Simulation summary

Calculations on hexagonal-diamond germanium (P6$_3$/mmc, No. 194) with DFT-PBEsol yield a unit-cell edge length a of 3.996 Å, a c lattice constant of 6.582 Å, a theoretical density of 5.299 g/cm3 and a mean nearest-neighbor separation of 2.451 Å. In experiments on Ge (Fd-3m), the density is 5.36 g/cm³ (298 K). In experiments on Ge (P63/mmc), a = 3.986, c = 6.577 Å (nanostructure, synchrotron X-ray diffraction).
Calculations on Hf2CO (R-3m) with DFT-PBE yield a unit-cell edge length a of 3.260 Å, a c lattice constant of 16.11 Å, a theoretical density of 12.93 g/cm3 and a mean nearest-neighbor separation of 2.278 Å.
With PBE+U, we obtain for CrMnO$_3$F$_2$ (Cmcm, No. 63) a unit-cell edge length a of 3.325 Å, a b of 10.69 Å and a c lattice constant of 10.47 Å.
With DFT-PBEsol, we obtain for titanium mercury nitride (Ti$_2$HgN$_2$) (P4mm, No. 99) (at 10 GPa) a unit-cell edge length a of 3.819 Å, a c lattice constant of 5.010 Å, a theoretical density of 7.372 g/cm3 and a mean nearest-neighbor separation of 2.003 Å.
Calculations on cobalt nickel oxide (CoNi$_3$O$_4$) (Cmmm, No. 65) (+1% uniaxial strain along [001]) with DFT-PBE yield a unit-cell edge length a of 6.000 Å, a b of 8.392 Å, a c lattice constant of 3.026 Å, a theoretical density of 6.518 g/cm3, a mean nearest-neighbor separation of 2.096 Å and a min. Co–1NN distance of 2.090 Å.
Calculations on PdNiGeSi (Pmn2$_1$, No. 31) (-3% biaxial strain in the (001) plane) with DFT-PBEsol yield a unit-cell edge length a of 3.317 Å, a b of 5.333 Å, a c lattice constant of 6.136 Å, a theoretical density of 8.133 g/cm3, a mean nearest-neighbor separation of 2.353 Å and a min. Ni–1NN distance of 2.387 Å.
With PBE+D3(BJ), we obtain for bismuth tantalum telluride (BiTaTe$_4$) (P-6m2, No. 187) a unit-cell edge length a of 3.676 Å, a c lattice constant of 14.41 Å, a theoretical density of 8.867 g/cm3 and a mean nearest-neighbor separation of 2.965 Å.
Calculations on Ta2CrV2N5 (P3m1) (+1% uniaxial strain along [0001]) with DFT-PBEsol yield a unit-cell edge length a of 2.809 Å, a c lattice constant of 13.65 Å, a theoretical density of 10.43 g/cm3, a mean nearest-neighbor separation of 2.094 Å, a min. N–1NN distance of 2.052 Å and a longest N bond length in the first coordination shell of 2.196 Å.
With DFT-PBEsol, we obtain for In$_2$Ga$_3$P$_2$As$_3$ (Imm2, No. 44) (at 4 GPa) a unit-cell edge length a of 3.971 Å, a b of 3.993 Å, a c lattice constant of 28.38 Å, a theoretical density of 5.355 g/cm3, a mean nearest-neighbor separation of 2.405 Å and a min. Ga–1NN distance of 2.353 Å.
Calculations on ordered Ta$_{0.5}$Nb$_{0.5}$O$_2$ (Cmmm, No. 65) with DFT-PBEsol yield a unit-cell edge length a of 6.973 Å, a b of 6.977 Å, a c lattice constant of 2.875 Å, a theoretical density of 8.024 g/cm3 and a mean nearest-neighbor separation of 2.011 Å.
Calculations on orthorhombic barium iodide (+3% biaxial strain in the (001) plane) with DFT-PBE yield a unit-cell edge length a of 9.260 Å, a b of 5.606 Å, a c lattice constant of 10.62 Å, a theoretical density of 4.711 g/cm3, a mean nearest-neighbor separation of 3.528 Å and a min. I–1NN distance of 3.527 Å. As measured, BaI2 (Pnma) has a = 8.922, b = 5.304, c = 10.695 Å (quoted from Brackett et al., on the paper's own axes). As measured, unstrained BaI2 (Pnma) has a density of 5.15 g/cm³ (printed as specific gravity).
Calculations on dolomite-type BaB$_2$TiO$_6$ with DFT-PBEsol yield a unit-cell edge length a of 5.042 Å, a c lattice constant of 16.33 Å, a theoretical density of 4.196 g/cm3 and a mean nearest-neighbor separation of 1.573 Å. In experiments on BaB2TiO6 (R-3), a = 5.021, c = 16.384 Å (diffraction).